DFT results

BAlAsN (space group P3m1) by DFT (PBEsol) -> density 4.257 g/cm³, mean distance to the nearest neighbour 1.792 Å, lattice constant a 3.245 Å, lattice constant c 5.422 Å, mean distance from the N site to its 4 nearest neighbours 1.853 Å
β-Si3N4 by DFT (PBEsol) -> density 3.179 g/cm³, mean distance to the nearest neighbour 1.736 Å, lattice constant a 7.625 Å, lattice constant c 2.910 Å, mean distance from the Si site to its 4 nearest neighbours 1.738 Å; vs observed: density 3.1 g/cm³ (β, ceramic, hot-pressed), a = 7.602, c = 2.906 Å (150 K, diffraction)
Ni2CuIn (space group Amm2) by DFT (PBEsol) -> density 9.592 g/cm³, mean distance to the nearest neighbour 2.522 Å, lattice constant a 4.230 Å, lattice constant b 5.259 Å, lattice constant c 9.206 Å, mean distance from the In site to its 12 nearest neighbours 2.652 Å
ZrGe2SiO8 (space group C2/m) by DFT-LDA -> density 5.719 g/cm³, mean distance to the nearest neighbour 1.832 Å, lattice constant a 8.682 Å, lattice constant b 5.910 Å, lattice constant c 4.446 Å, β of the conventional cell 92.03 °
FeCuZn4 (space group P6/mmm) by DFT (PBE) -> density 7.771 g/cm³, mean distance to the nearest neighbour 2.505 Å, lattice constant a 4.201 Å, lattice constant c 5.326 Å, mean distance from the Fe site to its 14 nearest neighbours 2.742 Å
ordered Hg0.5Zn0.5Se (space group P2) by DFT (PBEsol) -> density 7.770 g/cm³, mean distance to the nearest neighbour 2.491 Å, lattice constant a 7.136 Å, lattice constant b 4.086 Å, lattice constant c 9.322 Å, β of the conventional cell 90.27 °
ordered Ga0.5Al0.5N (space group I-42d) by DFT (PBEsol) -> density 4.744 g/cm³, mean distance to the nearest neighbour 1.906 Å, lattice constant a 4.434 Å, lattice constant c 8.883 Å, mean distance from the Ga site to its 4 nearest neighbours 1.951 Å
Nb2Se3Te (space group P3m1) by PBE+D3(BJ) -> density 6.823 g/cm³, mean distance to the nearest neighbour 2.627 Å, lattice constant a 3.468 Å, lattice constant c 25.71 Å, mean distance from the Nb site to its 6 nearest neighbours 2.645 Å
Ba2CaSi6 (space group P-3m1) by DFT (PBEsol) -> density 3.831 g/cm³, mean distance to the nearest neighbour 2.661 Å, lattice constant a 3.996 Å, lattice constant c 15.14 Å, mean distance from the Ca site to its 6 nearest neighbours 3.021 Å
ordered In0.75Ga0.25Se (space group Cmmm) by DFT (PBEsol) -> density 6.430 g/cm³, mean distance to the nearest neighbour 2.860 Å, lattice constant a 8.137 Å, lattice constant b 11.51 Å, lattice constant c 4.027 Å, mean distance from the Se site to its 6 nearest neighbours 2.867 Å
ordered Ta0.4Nb0.6C (space group P-6m2) by DFT (PBEsol) -> density 10.26 g/cm³, mean distance to the nearest neighbour 2.256 Å, lattice constant a 3.027 Å, lattice constant c 14.29 Å, mean distance from the C site to its 6 nearest neighbours 2.258 Å
MgSeO4 (space group Cmcm) by DFT (PBEsol) -> density 3.800 g/cm³, mean distance to the nearest neighbour 1.719 Å, lattice constant a 5.444 Å, lattice constant b 8.224 Å, lattice constant c 6.531 Å, mean distance from the Se site to its 4 nearest neighbours 1.663 Å
Ta4CoNi3Si4 (space group Pm) by DFT (PBE) -> density 10.99 g/cm³, mean distance to the nearest neighbour 2.407 Å, lattice constant a 6.219 Å, lattice constant b 3.680 Å, lattice constant c 7.074 Å, β of the conventional cell 90.27 °
ordered CdS0.5Se0.5 (space group P3m1) by r2SCAN meta-GGA -> density 5.135 g/cm³, mean distance to the nearest neighbour 2.580 Å, lattice constant a 4.250 Å, lattice constant c 27.77 Å, mean distance from the Cd site to its 4 nearest neighbours 2.604 Å
Sr2HfTiO6 (space group Fm-3m), +0.8% biaxial strain in the (001) plane by DFT (PBE) -> density 6.160 g/cm³, mean distance to the nearest neighbour 2.164 Å, shortest distance from O to its first shell of neighbours 1.958 Å, longest distance from O to its first shell of neighbours 2.090 Å, strain normal to the (001) plane -0.428 %
body-centered cubic Au by DFT (PBEsol) -> density 19.18 g/cm³, mean distance to the nearest neighbour 2.808 Å, lattice constant a 3.243 Å, mean distance from the Au site to its 8 nearest neighbours 2.808 Å; vs observed: Au (Fm-3m): density 19.302 g/cm³ (calculated from unit cell, X-ray)
PtSe (space group P42/mmc) by r2SCAN meta-GGA -> density 10.51 g/cm³, mean distance to the nearest neighbour 2.440 Å, lattice constant a 3.669 Å, lattice constant c 6.433 Å, mean distance from the Se site to its 4 nearest neighbours 2.440 Å
Cs2Sn2Cl3Br3 (space group Pmm2) by r2SCAN meta-GGA -> density 3.742 g/cm³, mean distance to the nearest neighbour 2.956 Å, lattice constant a 5.703 Å, lattice constant b 8.141 Å, lattice constant c 8.119 Å, mean distance from the Sn site to its 6 nearest neighbours 2.868 Å
YAl3N4 (space group Pmmm) by DFT (PBEsol) -> density 4.676 g/cm³, mean distance to the nearest neighbour 2.073 Å, lattice constant a 2.995 Å, lattice constant b 4.430 Å, lattice constant c 6.045 Å, mean distance from the Al site to its 6 nearest neighbours 2.128 Å
Pb3Si3N8 (space group Pm) by DFT (PBE) -> density 6.790 g/cm³, mean distance to the nearest neighbour 1.865 Å, lattice constant a 8.215 Å, lattice constant b 3.195 Å, lattice constant c 8.644 Å, β of the conventional cell 118.1 °
InAlO3 (space group P63/mmc) by DFT (PBEsol) -> density 5.767 g/cm³, mean distance to the nearest neighbour 1.940 Å, lattice constant a 3.256 Å, lattice constant c 11.91 Å, mean distance from the Al site to its 5 nearest neighbours 1.881 Å
MgCaO2 (space group Ama2) by DFT (PBE) -> density 2.584 g/cm³, mean distance to the nearest neighbour 2.054 Å, lattice constant a 7.084 Å, lattice constant b 8.375 Å, lattice constant c 8.352 Å, mean distance from the Ca site to its 4 nearest neighbours 2.241 Å
Al2GaP2As (space group Imm2) by DFT (PBE) -> density 3.317 g/cm³, mean distance to the nearest neighbour 2.406 Å, lattice constant a 3.948 Å, lattice constant b 3.949 Å, lattice constant c 16.73 Å, mean distance from the Al site to its 4 nearest neighbours 2.410 Å
SnAs2Se4 (space group I-4m2) by r2SCAN meta-GGA -> density 5.681 g/cm³, mean distance to the nearest neighbour 2.687 Å, lattice constant a 5.567 Å, lattice constant c 11.03 Å, mean distance from the As site to its 6 nearest neighbours 2.747 Å
P2TeO8 (space group C2/m) by PBE+D3(BJ) -> density 3.751 g/cm³, mean distance to the nearest neighbour 1.573 Å, lattice constant a 15.87 Å, lattice constant b 5.214 Å, lattice constant c 6.960 Å, β of the conventional cell 102.5 °
AuNi2 (space group I4/mmm) by DFT (PBEsol) -> density 13.80 g/cm³, mean distance to the nearest neighbour 2.474 Å, lattice constant a 2.972 Å, lattice constant c 8.567 Å, mean distance from the Ni site to its 14 nearest neighbours 2.700 Å
W3Ni (space group Pm-3m) by DFT (PBEsol) -> density 17.57 g/cm³, mean distance to the nearest neighbour 2.732 Å, lattice constant a 3.864 Å, mean distance from the W site to its 12 nearest neighbours 2.732 Å
Li4GeO4 (space group P-1) by DFT (PBEsol) -> density 3.091 g/cm³, mean distance to the nearest neighbour 1.849 Å, lattice constant a 5.135 Å, lattice constant b 5.162 Å, lattice constant c 7.624 Å, mean distance from the Ge site to its 4 nearest neighbours 1.768 Å
Al2TeS (space group R-3m) by r2SCAN meta-GGA -> density 4.237 g/cm³, mean distance to the nearest neighbour 2.711 Å, lattice constant a 3.930 Å, lattice constant c 18.77 Å, mean distance from the Al site to its 6 nearest neighbours 2.760 Å
PtSi (space group P63mc) by DFT (PBEsol) -> density 9.796 g/cm³, mean distance to the nearest neighbour 2.321 Å, lattice constant a 3.553 Å, lattice constant c 6.921 Å, shortest distance from Pt to another atom 2.321 Å; vs observed: PtSi (MnP type, Pnma): density 12.4 g/cm³
rock-salt ZnO, started as C2/c by DFT (PBE) -> density 6.660 g/cm³, mean distance to the nearest neighbour 2.165 Å, lattice constant a 4.330 Å, shortest distance from Zn to another atom 2.165 Å; vs observed: density 6.91 g/cm³ (rock salt), a = 4.275 Å (rocksalt, high-pressure phase, X-ray diffraction)
Cs2PbGeBr6 (space group Fm-3m) by DFT (PBEsol) -> density 4.677 g/cm³, mean distance to the nearest neighbour 3.007 Å, lattice constant a 11.33 Å, mean distance from the Br site to its 2 nearest neighbours 2.833 Å